Simulation summary

[DFT-r2SCAN] In₂Al₃F₁₅ [P6̄m2]: formation energy from the elements = -3.4 eV/atom
[DFT-r2SCAN] OsInGa₂ [Pc]: formation energy from the elements = -0.2 eV/atom
[DFT-r2SCAN] AgCr2Te3I [R-3m]: formation energy from the elements = -0.4 eV/atom
[r2SCAN+U+rVV10] CrVICl₃ [C2/c]: formation energy from the elements = -1.2 eV/atom
[DFT-r2SCAN] RhZr₂Se₆ [R3̄]: formation energy from the elements = -1.1 eV/atom
[r2SCAN+U] Cs3NiO2(O2)2 [P-1]: formation energy from the elements = -1.1 eV/atom
[optB86b-vdW] LuCl₂F [Immm]: formation energy from the elements = -3.0 eV/atom
[DFT-r2SCAN] NaGeO(AsO₄) [Pnma]: formation energy from the elements = -1.6 eV/atom
[DFT-r2SCAN] Mg₄Pt₃H₂ [I4/mmm]: formation energy from the elements = -0.6 eV/atom
[r2SCAN+D4] orthorhombic Bi₂Se₃ [Pnma]: formation energy from the elements = -0.4 eV/atom; vs measured: Bi2Se3 (R-3m): formation enthalpy = -145.5 kJ/mol (298.15 K)
[r2SCAN+U] RbMnCrF₆ [F4̄3m]: formation energy from the elements = -3.0 eV/atom
[DFT-HSE06] MgBeP2O7 [P1]: formation energy from the elements = -2.6 eV/atom
[DFT-r2SCAN] half-Heusler LiMgBi: formation energy from the elements = -0.4 eV/atom
[DFT-r2SCAN] Mg₂Ru₃Ir₂Si₃ [R3̄m]: formation energy from the elements = -0.6 eV/atom
[HSEsol] RbAgPdCl₆ [R3]: formation energy from the elements = -0.8 eV/atom
[DFT-PBE] Li₃SmBi₂ [P3̄m1]: formation energy from the elements = -0.7 eV/atom
[DFT-r2SCAN] Sc₂FeIr₃ [P6₃/mmc]: formation energy from the elements = -0.8 eV/atom
[r2SCAN+rVV10] KTa₂O₄Cl₂F [I4/mmm]: formation energy from the elements = -2.8 eV/atom
[DFT-r2SCAN] Ti₄CdZn [P4/mmm], non-spin-polarized: formation energy from the elements = -0.1 eV/atom
[DFT-r2SCAN] LaRu₄AlGe₃ [I4mm]: formation energy from the elements = -0.6 eV/atom
[DFT-PBE] Rb2Au2Hg [Ibam]: formation energy from the elements = -0.2 eV/atom
[DFT-r2SCAN] LiInCr4O8 [F-43m]: formation energy from the elements = -2.3 eV/atom
[r2SCAN+U+rVV10] perovskite CaMnO₃ [Pnma]: formation energy from the elements = -2.6 eV/atom; vs measured: formation enthalpy = -1238 kJ/mol (powder)
[DFT-r2SCAN] SmCuTh₂N₄ [P3̄m1]: formation energy from the elements = -1.4 eV/atom
[DFT-r2SCAN] LuZnIn [P63mc]: formation energy from the elements = -0.5 eV/atom
[DFT-r2SCAN] Mg₃Fe₃Ti₂O₁₂ [P1]: formation energy from the elements = -2.5 eV/atom
[DFT-HSE06] K₃Lu₅O₉ [P3̄1m]: formation energy from the elements = -3.0 eV/atom
[HSEsol] BaPb₂F₆ [P6̄]: formation energy from the elements = -2.9 eV/atom
[r2SCAN+rVV10] K₂HfS₃ [Cmc2₁]: formation energy from the elements = -1.7 eV/atom
[DFT-r2SCAN] LiB₄F₁₃ [P1]: formation energy from the elements = -3.0 eV/atom
[DFT-r2SCAN] Cu₂ZnO₃ [F222]: formation energy from the elements = -1.0 eV/atom
[DFT-r2SCAN] PdCdH [P4/mmm]: formation energy from the elements = -0.2 eV/atom